{"compound": "PdTeI2", "space_group": "P21/m", "system": "+0.75% shear strain between [100] and [010]", "method": "r2SCAN+D3(BJ)", "remark": "doubtful: this method may have relaxed the cell to another structure than the given one", "N(E) within ~0.2 eV of EF [states/eV per atom]": 0.071}
{"compound": "CoRu2Sb", "space_group": "Fm-3m", "method": "r2SCAN", "ΘD (elastic) [K]": 405.6}
{"compound": "Ge2SSeTe2", "space_group": "P2", "system": "on the lattice of Sn2SSeTe2", "method": "HSE06", "calculated direct gap Eg,dir [eV]": 1.142, "median ħω of optical transitions [eV]": 2.501}
{"compound": "KHgN3O6", "space_group": "R3", "method": "PBEsol", "remark": "doubtful: two programs disagree under PBEsol", "electron effective mass m* [m_0]": 0.41}
{"compound": "Mn2MoS4Se2", "space_group": "P3m1", "method": "r2SCAN+rVV10", "remark": "doubtful", "mean atomic volume [Å³/atom]": 20}
{"compound": "MgZrNi2", "space_group": "P4/mmm", "system": "P4/mmm order with 33% unlike pairs", "method": "r2SCAN", "N(E) within ~0.4 eV of EF [states/eV per atom]": 0.653}
{"compound": "CsRbAgBi", "space_group": "P21/m", "method": "HSE06", "smallest separation between any bismuth atom and another atom [Å]": 2.791}
{"compound": "AuPF6", "space_group": "C2/c", "method": "PBEsol", "remark": "doubtful", "harmonic mean of the directional hole effective masses [m_0]": 5.349}
{"compound": "C4H5BrN2O", "space_group": "P-1", "system": "-3% biaxial strain in the (001) plane", "method": "HSE06+D3", "mean atomic volume [Å³/atom]": 11, "experimental value": "unstrained C4H5BrN2O (P-1): volume 11.53 Å³/atom (293 K, diffraction)"}
{"compound": "LaCoSn6", "space_group": "P4/mmm", "system": "at 0.5 GPa", "method": "r2SCAN", "N(E) within ~0.2 eV of EF [states/eV per atom]": 0.779}
{"compound": "Ag2Se3", "space_group": "Immm", "system": "on the lattice of Ag2Te3", "method": "r2SCAN", "average nearest-neighbour interatomic distance [Å]": 2.747, "average Se-site bond length (first coordination sphere) [Å]": 2.951}
{"compound": "VNi", "space_group": "P4/nmm", "method": "PBEsol+DMFT", "calculated electronic band gap [eV]": 0.0}